Calculated properties

Formula & Symmetry & Method & Result & experiment \\
\hline
Tl-2212 (Tl-2212) & - & r2SCAN+D3 & unit-cell parameter a 3.830 Å; cell length c 29.825 Å & a = 3.86, c = 29.39 Å (Bi2212 type) \\
YbAl2 & Fd-3m & r2SCAN+rVV10 & unit-cell parameter a 7.801 Å & a = 7.877 Å (Cu2Mg type) \\
half-Heusler TiCoSn & - & r2SCAN+rVV10 & unit-cell parameter a 5.912 Å & a = 5.997 Å (diffraction) \\
KBOC (K$_{3}$B$_{6}$O$_{10}$Cl) & R3m, #160 & HSEsol & unit-cell parameter a 10.004 Å; cell length c 8.852 Å & a = 10.062, c = 8.836 Å (293 K, diffraction) \\
cesium triborate (CsB$_{3}$O$_{5}$) & P2$_{1}$2$_{1}$2$_{1}$, #19 & DFT-LDA & unit-cell parameter a 5.593 Å; b lattice parameter 8.252 Å; cell length c 9.934 Å & a = 6.213, b = 8.521, c = 9.17 Å (diffraction, on the paper's own axes) \\
h-yttrium manganite & P6$_{3}$cm, #185 & DFT (r2SCAN) & unit-cell parameter a 6.117 Å; cell length c 11.453 Å & a = 6.125, c = 11.41 Å (hexagonal, LuMnO3 type, 298 K, cooled from 1100 °C, X-ray diffraction) \\
orthorhombic yttrium orthoferrite & Pnma, #62 & rev-vdW-DF2 & unit-cell parameter a 5.631 Å; b lattice parameter 7.570 Å; cell length c 5.252 Å & a = 5.576, b = 7.6, c = 5.28 Å (powder XRD, on the paper's own axes) \\
beta-cadmium diphosphide & - & DFT (r2SCAN) & unit-cell parameter a 5.318 Å; cell length c 19.835 Å & a = 5.29, c = 19.74 Å (tetragonal, ZnP2 type) \\
α-manganese orthosilicate & - & DFT (PBE) & unit-cell parameter a 10.634 Å; b lattice parameter 6.291 Å; cell length c 4.930 Å & a = 10.596, b = 6.257, c = 4.902 Å (diffraction, on the paper's own axes) \\
PrAlO3 & R-3c & LAK & unit-cell parameter a 5.383 Å; cell length c 13.093 Å & a = 5.334, c = 12.97 Å (rhombohedral, hexagonal cell) \\
C15 HfZn2 & Fd-3m & PBE0 & unit-cell parameter a 7.347 Å & a = 7.32 Å (experimental value quoted from Drašner and Blažina) \\
EuAuSb & P6$_{3}$/mmc, #194 & revPBE+D3 & unit-cell parameter a 4.698 Å; cell length c 7.795 Å & a = 4.669, c = 8.486 Å \\
calcium zinc oxysulfide (CaZnOS) & P6$_{3}$mc, #186 & B3LYP & unit-cell parameter a 3.791 Å; cell length c 11.592 Å & a = 3.757 Å (hexagonal) \\
Th$_{3}$Si$_{2}$ & P4/mbm, #127 & DFT (PBE) & unit-cell parameter a 7.842 Å; cell length c 4.160 Å & a = 7.835, c = 4.154 Å (diffraction) \\
neodymium aluminate (NdAlO$_{3}$) & R$\bar{3}$c, #167 & DFT-LDA & unit-cell parameter a 5.277 Å; cell length c 12.741 Å & a = 5.322, c = 12.916 Å \\
OsO4 & C2/c & MS2 & unit-cell parameter a 9.597 Å; b lattice parameter 4.622 Å; cell length c 8.761 Å; lattice parameter β 116.45 ° & - \\